Computed values

When Pb2Se2VO8Cl (P21) (+2.25% shear strain between [010] and [100]) is calculated with DFT-PBEsol, the strain energy per atom is 0.756 meV/atom and the shear stress σs is 0.690 GPa.
We ran MACE-MPA-0 (machine-learned potential) on TaMn4Al8 (I4/mmm) and found that its wavenumber of the lowest-lying optical phonon at the Brillouin zone centre (negative if imaginary) is 54.86 cm⁻¹.
When Ge1 Nb1 Si7 W3 (#107) is calculated with PET-OMAD-S (machine-learned potential), the shear modulus (VRH average) is 152.6 GPa, the modulus of elasticity (Hill average) is 364.2 GPa, the C11 is 418.8 GPa, the C12 is 55.83 GPa, the C13 is 95.82 GPa and the C33 is 458.1 GPa.
When In6 La1 Li1 (#123) is calculated with DFT-r2SCAN (remark: doubtful: the k-mesh, or the interpolation on it, may be too coarse; without LO-TO splitting), the highest-frequency Γ mode without LO–TO splitting is 210 cm⁻¹.
When Al1 As2 P1 (#164) is calculated with DFT-r2SCAN (remark: doubtful: it includes the strain energy of another functional's geometry), the enthalpy of formation is -0.05 eV atom⁻¹.
We ran DFT-PBEsol on Co1 Ir1 Si1 (#6) and found that its volumetric mass density is 12.91 g/cm3, its average nearest-neighbour interatomic distance is 2.346 Å, its lattice parameter a is 5.194 Å, its cell length b is 3.815 Å, its cell parameter along the c axis is 7.249 Å and its conventional unit-cell parameter β is 90.08 degrees.
When a two-dimensional structure of Bi2S3 (bismuth sulphide) (+1.5% uniaxial strain along a shortest lattice vector) is calculated with DFT (LDA), the electron affinity is 5.57 eV.
We ran rev-vdW-DF2 on ordered Mo0.5W0.5Te2 (#12) (+1.2% uniaxial strain along [010]) and found that its strain energy per atom is 1.276 meV/atom and its applied uniaxial stress (σ > 0 for tension) is 1.376 GPa.
We ran rev-vdW-DF2 on Sn2Si4C3Ge3 (P3m1) (+1.2% biaxial strain in the (0001) plane) and found that its V/N is 17.8 Å^3/atom.
When In4 S1 Se2 Te1 (#42) (-3% biaxial strain in the (001) plane) is calculated with PET-OMAD-S (machine-learned potential), the V/N is 26.1 Å^3/atom.
We ran DFT (LDA) on Al2 La1 O6 Y1 (#155) (remark: doubtful: it includes the strain energy of another functional's geometry) and found that its enthalpy of formation is -3.67 eV atom⁻¹.
When hexagonal dinickel silicide is calculated with DFT-PBE, the lattice parameter a is 3.917 Å, the cell parameter along the c axis is 4.987 Å, the volumetric mass density is 7.291 g/cm3 and the average nearest-neighbour interatomic distance is 2.339 Å. As measured, it has a = 3.797, c = 4.898 Å (NiAs type) and a density of 7.91 g/cm³ (θ, hexagonal, high-temperature).
When HfPtS4 (C2/m) is calculated with PBE+D3(BJ), the V/N is 20.1 Å^3/atom.
When Au1 F6 O2 (#2) is calculated with DFT (LDA) (remark: doubtful: the average over energy may be far from the value at the Fermi level itself, and can even change the other way), the electronic DOS in a window of about ±0.2 eV centered on the Fermi energy is 0.942 states/eV per atom.
When Mn1 S2 Zn1 (#8) (-0.5% biaxial strain in the (001) plane) is calculated with r²SCAN+rVV10, the magnetic moment per atom is 0.00 μ_B/atom.
When ScVSi2 (Pmma) is calculated with DFT-r2SCAN, the electronic DOS in a window of about ±0.2 eV centered on the Fermi energy is 0.779 states/eV per atom.
When Pd5 Pt3 (#35) (+2% biaxial strain in the (001) plane, other dimensions held) is calculated with DFT-PBEsol, the electronic DOS in a window of about ±0.2 eV centered on the Fermi energy is 2.058 states/eV per atom and the average in-plane stress (σxx + σyy)/2 (tensile > 0) is 9.238 GPa.
We ran GFN1-xTB (tight binding) on wurtzite copper monoiodide (#186) and found that its V/N is 29.7 Å^3/atom. Experiment gives it a volume of 28.51 Å³/atom (diffraction).
We ran DFT-PBEsol on F3 Na1 Ni1 (#221) (remark: doubtful) and found that its enthalpy of formation is -1.98 eV atom⁻¹.
When Ca2MgZnN2I2 (Cmm2) is calculated with PET-OMat-S (machine-learned potential), the V/N is 25.4 Å^3/atom.
We ran MACE-MPA-0 (machine-learned potential) on MgCdSc4O8 (F-43m) and found that its enthalpy of formation is -3.19 eV atom⁻¹.
When PtNi7Si4 (P-3m1) (at 5 GPa) is calculated with PET-OMAD-S (machine-learned potential), the V/N is 10.8 Å^3/atom.
We ran rev-vdW-DF2 on Sr2Bi2Se5 (P-3m1) and found that its average electron effective mass is 0.19 m_0.
When Co6 Mo1 Nb1 (#187) is calculated with DFT-PBE, the electronic DOS in a window of about ±0.2 eV centered on the Fermi energy is 0.777 states/eV per atom and the max. atomic spin moment ms is 0.477 μB.